DFT results

1. hambergite (Be2(BO3)(OH)): B3LYP (remark: of the electrons alone, at long wavelengths) refr. index 1.57, birefringence 0.0728; vs observed: refractive index = 1.591 (hambergite, at 589 nm, single tabulated index), size of the birefringence = 0.072 (hambergite, single crystal, at 589 nm)
2. mercury chromium sulfide (space group Fd-3m, no. 227): HSE06, corrected for spin-orbit coupling ΔH_f -0.87 eV/atom
3. Ba3V4O13 (space group C2/c): LDA high-frequency relative permittivity 3.70
4. alpha-ferric oxide: GGA-PBEsol (remark: in its own antiferromagnetic order) magnetic moment per atom 0.00 μ_B/atom; vs observed: saturation moment per atom = 0.002 μB (α (hematite), in a saturating field, along perpendicular to [111], weak ferromagnetic moment of canted antiferromagnet)
5. rock-salt ytterbium monoselenide (space group Fm-3m, no. 225): revTPSS computed bandgap 0.00 eV; vs observed: optical gap = 1.5 eV (optical absorption)
6. L21 Co2FeGa: LDA volume per atom 10.8 A^3/atom; vs observed: volume = 11.80 Å³/atom (diffraction)
7. atokite (Pd3Sn): r2SCAN0 volume per atom 15.7 A^3/atom; vs observed: volume = 15.61 Å³/atom (diffraction)
8. cotunnite (PbCl2) (space group Pnma): B3LYP computed bandgap 5.02 eV; vs observed: band gap = 4.88 eV (orthorhombic, 298 K)
9. Mn2 Ta1 (space group P63/mmc, no. 194): BEEF-vdW ΔH_f -0.23 eV/atom; vs observed: formation enthalpy = -43 kJ/mol (give or take 0.026, by direct synthesis calorimetry)
10. szomolnokite (FeSO4·H2O): revTPSS spin moment per Fe atom 3.37 Bohr magnetons
11. Ag6 Mo10 O33 (space group P-1, no. 2), geometry from r2SCAN plus rVV10 nonlocal correlation: r²SCAN (remark: of the electrons alone, at long wavelengths) refr. index 2.28, birefringence 0.170
12. zincochromite (zinc chromite): r²SCAN unit cell dimension a 8.316 angstrom; vs observed: a = 8.3 Å (spinel)
13. tetragonal pentamolybdenum trisilicide (space group I4/mcm, no. 140): r2SCAN+D4 unit cell dimension a 9.618 angstrom, unit-cell edge length c 4.881 angstrom; vs observed: a = 9.648, c = 4.903 Å (tetragonal D8m (W5Si3 type), 300 K, powder XRD refinement)
14. ferroelectric sodium nitrite: PBE0, Reuss's bound, as under hydrostatic pressure incompressibility 25 GPa; vs observed: bulk modulus = 21.9 GPa (single crystal, diamond-anvil single-crystal XRD)
15. beryllium sulfate (space group I-4, no. 82): SCAN unit cell dimension a 4.450 angstrom, unit-cell edge length c 6.901 angstrom; vs observed: a = 4.49, c = 6.9 Å (diffraction)
16. Sr2(VO)3(SeO3)5 (space group Pnma): r2SCAN+D3 (remark: in its own antiferromagnetic order) magnetic moment per atom 0.00 μ_B/atom
17. eta-AuSn4 (space group Ccce, no. 68): vdW-DF3-opt2 ΔH_f -0.09 eV/atom; vs observed: AuSn4 (η, Aea2): formation enthalpy = -38.7 kJ/mol (273 K)
18. magnesium antimonide (space group P-3m1, no. 164), geometry from r2SCAN plus rVV10 nonlocal correlation: r2SCAN+rVV10's gap plus its shift to 300 K, by r2SCAN's harmonic phonons, and in part a learned potential's expansion of a structure that it relaxed and DFT didn't computed bandgap 0.54 eV; vs observed: band gap = 0.82 eV (α, 298 K)
19. Ca1 Mn2 O4 (space group Pbcm, no. 57): BLYP spin moment per Mn atom 3.01 Bohr magnetons; vs observed: ordered moment = 3.6 μB (orthorhombic, for Mn, 4.2 K)
20. wurtzite BeO (space group P63mc): r2SCAN, harmonic maximum phonon frequency at Γ with the non-analytical term correction 1112 cm-1; vs observed: zone-centre LO phonon = 1085 cm⁻¹ (wurtzite, single crystal, A1)
21. CaNb2O6 (space group Pbcn): optB88-vdW ΔH_f -3.16 eV/atom; vs observed: formation enthalpy = -2664 kJ/mol (powder, 298.15 K)
22. CsCl-type HfRu: BLYP volume per atom 17.8 A^3/atom; vs observed: volume = 16.77 Å³/atom (diffraction)
23. cerium tritelluride (space group Cmcm, no. 63): r²SCAN ΔH_f -1.18 eV/atom
24. hexagonal lanthanum oxide (space group P-3m1, no. 164): r²SCAN volume per atom 16.4 A^3/atom; vs observed: La2O3 (Ia-3): volume = 18.62 Å³/atom (diffraction)
25. AlB2-type HfB2 (space group P6/mmm): MS2 c33 461 GPa, c44 279 GPa, c66 287 GPa
26. Ga2 Ge1 S6 Sn1 (space group Fdd2, no. 43): BLYP volume per atom 27.8 A^3/atom; vs observed: volume = 23.79 Å³/atom (298 K, diffraction)
27. CuSe3Br (space group Pmna): rev-vdW-DF2 unit cell dimension a 14.440 angstrom, unit-cell parameter b 4.511 angstrom, unit-cell edge length c 7.672 angstrom; vs observed: a = 14.363, b = 4.488, c = 7.696 Å (diffraction, on the paper's own axes)
28. K2Zn(CN)4 (space group Fd-3m): LDA incompressibility 23 GPa
29. mixed-valence perovskite CsAuI3, geometry from r2SCAN plus rVV10 nonlocal correlation: G0W0 from r2SCAN computed bandgap 0.90 eV; vs observed: band gap = 1.31 eV (mixed-valence double perovskite, direct)
30. β-pyrochlore CsOs2O6: B3LYP ΔH_f -1.27 eV/atom
31. inverse spinel magnesium ferrite (space group Imma, no. 74): r2SCAN0 unit cell dimension a 5.890 angstrom, unit-cell parameter b 5.884 angstrom, unit-cell edge length c 8.314 angstrom
32. C2 Ce1 Ni1 (space group Amm2, no. 38): LDA unit cell dimension a 3.759 angstrom, unit-cell parameter b 4.466 angstrom, unit-cell edge length c 5.851 angstrom; vs observed: a = 3.874, b = 4.546, c = 6.159 Å (orthorhombic Amm2, 293 K, single crystal XRD, on the paper's own axes)